Calculated properties

crystal; symmetry; system; functional; remark; result; measured
MgRh₆Pt; C2/m, monoclinic; at 5 GPa; r2SCAN; -; density of states within about 0.2 eV of the Fermi energy 1.079 states/eV per atom; -
Tl₂IrBr₅; P4/mmm, tetragonal; -; PBEsol; doubtful; density of states within about 0.2 eV of the Fermi energy 0.642 states/eV per atom; -
epsilon-dititanium nitride; P4₂/mnm, tetragonal; -; HSE06; -; density of states within about 0.2 eV of the Fermi energy 0.356 states/eV per atom; -
Nb₂VCr₂N₅; R3m, rhombohedral; -; PBEsol; doubtful: the average over energy may be far from the value at the Fermi level itself, and can even change the other way; density of states within about 0.2 eV of the Fermi energy 0.498 states/eV per atom; -
U2Ir2In; P4/mbm; -; r2SCAN; -; "density of states within about 0.2 eV of the Fermi energy 1.215 states/eV per atom; spin polarization near EF 50.21 %; largest local spin magnetic moment μ_spin 1.799 μ_B"; -
HfAu₂; I4/mmm, tetragonal; -; WC; -; "density of states within about 0.2 eV of the Fermi energy 0.497 states/eV per atom; mean Fermi velocity ⟨vF⟩ 2.991 10⁵ m/s"; -
Sr₃Ga₂As₄; C2/m, monoclinic; +0.5% uniaxial deformation along [010]; AM05; -; density of states within about 0.2 eV of the Fermi energy 0.081 states/eV per atom; -
ZnNi5; Cmmm; +3% uniaxial strain along [100]; PBEsol; -; "density of states within about 0.2 eV of the Fermi energy 1.259 states/eV per atom; spin polarization near EF -60.39 %; largest local spin magnetic moment μ_spin 0.439 μ_B; total energy per atom referenced to zero strain 4.758 meV per atom; applied uniaxial stress (σ > 0 for tension) 4.745 GPa"; -
HfTi₃CrC₅; R3m, rhombohedral; -; HSE12s; -; density of states within about 0.2 eV of the Fermi energy 0.087 states/eV per atom; -
Ba₂TcSe₄; I4/mmm, tetragonal; -; r2SCAN; -; density of states within about 0.2 eV of the Fermi energy 0.576 states/eV per atom; -
Sr₂PtZn₃Ga₄; P-4m2, tetragonal; -; HISS; -; density of states within about 0.2 eV of the Fermi energy 0.344 states/eV per atom; -
Eu₂MgZnAl₆; C222, orthorhombic; +3% (100) biaxial strain, out-of-plane dimension fixed; PBEsol; doubtful; density of states within about 0.2 eV of the Fermi energy 0.828 states/eV per atom; -
Y₃Te₂S₂; C2/m, monoclinic; -; OFR2; -; density of states within about 0.2 eV of the Fermi energy 0.378 states/eV per atom; -
HfAgZn₂; Fm-3m, cubic; -; PBEsol; -; "density of states within about 0.2 eV of the Fermi energy 0.455 states/eV per atom; mean Fermi velocity ⟨vF⟩ 5.344 10⁵ m/s; VRH shear modulus G 41.30 GPa; modulus of elasticity (Hill average) 111.4 GPa; single-crystal elastic constant C11 151.6 GPa; single-crystal elastic constant C12 108.8 GPa"; -
In₂AlP₃; C2/m, monoclinic; biaxial ε∥ = +1.5%, (001) plane; HSE06; -; density of states within about 0.2 eV of the Fermi energy 0.256 states/eV per atom; -
D03-ordered triiron aluminide; -; biaxial ε∥ = -2%, (111) plane; WC; -; "density of states within about 0.2 eV of the Fermi energy 0.834 states/eV per atom; mean Fermi velocity ⟨vF⟩ 2.512 10⁵ m/s; spin polarization near EF -37.60 %; largest local spin magnetic moment μ_spin 2.281 μ_B"; unstrained Fe3Al (Fm-3m): ordered moment 1.5 μB (for Fe)
Ge₃Si₃C₂; Pm, monoclinic; -; r2SCAN+rVV10; -; density of states within about 0.2 eV of the Fermi energy 0.130 states/eV per atom; -
SrCo₃; R-3m, rhombohedral; cell parameters taken from SrCu₃; HSE06; -; "density of states within about 0.2 eV of the Fermi energy 0.525 states/eV per atom; spin polarization near EF -41.63 %; largest local spin magnetic moment μ_spin 2.012 μ_B"; -
TiCo₂NiSi₅; P3m1, trigonal; +1.6% uniaxial deformation along [11-20]; PBEsol; -; "density of states within about 0.2 eV of the Fermi energy 0.413 states/eV per atom; total energy per atom referenced to zero strain 2.094 meV per atom; applied uniaxial stress (σ > 0 for tension) 3.291 GPa"; -
Ti₃Sb; Cmcm, orthorhombic; -; r2SCAN; -; density of states within about 0.2 eV of the Fermi energy 1.063 states/eV per atom; -
CrFeIr₂; Pmmm, orthorhombic; -; AM05; doubtful: it relaxed to a cell whose proportions differ from the given one's by over 8%; "density of states within about 0.2 eV of the Fermi energy 1.041 states/eV per atom; mean Fermi velocity ⟨vF⟩ 3.349 10⁵ m/s; spin polarization near EF 0.78 %; largest local spin magnetic moment μ_spin 2.208 μ_B"; -
ω-titanium; -; +1% strain along the [0001] axis, no transverse cell relaxation; HSE06; doubtful: the average over energy may be far from the value at the Fermi level itself, and can even change the other way; density of states within about 0.2 eV of the Fermi energy 0.481 states/eV per atom; -
Nb₄CrOsB₄; P4/m, tetragonal; -; HSE06; -; density of states within about 0.2 eV of the Fermi energy 0.331 states/eV per atom; -
Ca2SnPbAsP; P4mm; +3% biaxial strain in the (001) plane; rSCAN; -; density of states within about 0.2 eV of the Fermi energy 0.247 states/eV per atom; -
Ca₂Cu₂Zn; Immm, orthorhombic; cell parameters taken from Ca₂Ru₂Zn; r2SCAN; -; density of states within about 0.2 eV of the Fermi energy 0.580 states/eV per atom; -
Hf4AgIn3; I4/mmm; -; mBEEF; -; density of states within about 0.2 eV of the Fermi energy 0.717 states/eV per atom; -
B2 indium monotelluride; -; -; SCAN; -; "density of states within about 0.2 eV of the Fermi energy 0.615 states/eV per atom; mean Fermi velocity ⟨vF⟩ 7.581 10⁵ m/s"; -
silicon (Si); Pm-3m, cubic; +2.25% (001) biaxial strain, out-of-plane dimension fixed; PBEsol; -; "density of states within about 0.2 eV of the Fermi energy 0.439 states/eV per atom; mean Fermi velocity ⟨vF⟩ 13.04 10⁵ m/s"; -
VRu3; Pm-3m; -; WC; -; "density of states within about 0.2 eV of the Fermi energy 1.166 states/eV per atom; mean Fermi velocity ⟨vF⟩ 4.448 10⁵ m/s"; -
CoRu2Fe; P4/mmm; -; PBEsol; -; "density of states within about 0.2 eV of the Fermi energy 1.264 states/eV per atom; mean Fermi velocity ⟨vF⟩ 3.874 10⁵ m/s; spin polarization near EF -4.35 %; largest local spin magnetic moment μ_spin 0.477 μ_B; orbital part of the moment on the most strongly magnetic element 0.015 μ_B"; -
VCu₂Ge; I4/mmm, tetragonal; +1% uniaxial deformation along [110]; r2SCAN; -; "density of states within about 0.2 eV of the Fermi energy 0.810 states/eV per atom; mean Fermi velocity ⟨vF⟩ 3.563 10⁵ m/s; total energy per atom referenced to zero strain 0.907 meV per atom; applied uniaxial stress (σ > 0 for tension) 2.400 GPa"; -
IrSb; F-43m, cubic; -; LDA; -; "density of states within about 0.2 eV of the Fermi energy 0.565 states/eV per atom; mean Fermi velocity ⟨vF⟩ 7.618 10⁵ m/s; energy relative to the P63/mmc phase 517.1 meV per atom"; -